crystal & space group & case & measured & method & remark & result \\
\hline
tetragonal ordered Mg$_{0.4}$Zn$_{0.6}$Se & I$\bar{4}$m2 & - & - & hybrid DFT (HSE06) & - & computed least direct gap 2.79 eV \\
tetragonal RhPd$_{4}$InSe & P4/mmm & - & - & DFT (r2SCAN) & - & net magnetic moment 0.00 μB per atom \\
monoclinic AgCO$_{2}$ & C2/m & - & AgCO2 (P21/c): formation enthalpy = -337 kJ/mol & r2SCAN+D4 & - & formation energy -0.86 eV per atom \\
hexagonal CaHg$_{3}$ & P6$_{3}$/mmc & - & formation enthalpy = -180 kJ/mol (298 K, Knudsen effusion mass spectrometry) & DFT (r2SCAN) & - & formation energy -0.43 eV per atom \\
trigonal Rb$_{3}$(CN)$_{2}$Br & P$\bar{3}$m1 & - & - & DFT (r2SCAN) & - & formation energy -0.76 eV per atom \\
trigonal Mg$_{2}$In$_{2}$Te$_{5}$ & P$\bar{3}$m1 & - & - & rev-vdW-DF2 & - & net magnetic moment 0.00 μB per atom \\
tetragonal AgCuGa$_{2}$Se$_{4}$ & I$\bar{4}$ & - & - & DFT (r2SCAN) & - & density 5.58 g/cm³; energy above competing phases 11 meV/atom; cohesive energy 3.37 eV/atom \\
rhombohedral BaHgS$_{2}$ & R$\bar{3}$m & - & - & r2SCAN+rVV10 with independent particles and HSE06's gap, where absorption reaches 1 per μm & by direct transitions alone, 0.65 eV above the indirect gap & photon energy at which absorption reaches 1 per μm 3.99 eV \\
MgIr2Al & Fm-3m & - & - & DFT (PBEsol) & - & computed band gap 0.00 eV \\
orthorhombic Ag$_{2}$SrSiSe$_{4}$ & I222 & - & - & r2SCAN+rVV10 & - & net magnetic moment 0.00 μB per atom \\
KCeNiAcO6 & F-43m & - & - & r2SCAN+rVV10 & - & density 7.07 g/cm³; energy above competing phases 80 meV/atom; cohesive energy 5.70 eV/atom \\
rhombohedral YZnPO & R$\bar{3}$m & - & - & r2SCAN, averaged at 300 K & - & mean hole mass 0.496 mₑ \\
hexagonal SrSb & P6$_{3}$/mmc & gap: own, wavelength: 589, thickness: 500 & - & r2SCAN with independent particles and r2SCAN's gap & - & electronic permittivity by independent particles 11.13 \\
orthorhombic Ca$_{2}$GaGe & Amm2 & - & - & phonons alone in r2SCAN, at 300 K & - & mean free path of electrons at 300 K in r2SCAN 10.3 nm \\
hexagonal LaAlSi & P6$_{3}$/mmc & - & - & DFT (r2SCAN) & - & formation energy -0.72 eV per atom \\
alpha-B$_{2}$O$_{3}$ & P3$_{1}$21 & - & - & DFT (r2SCAN) & - & electronic permittivity by r2SCAN 2.74 \\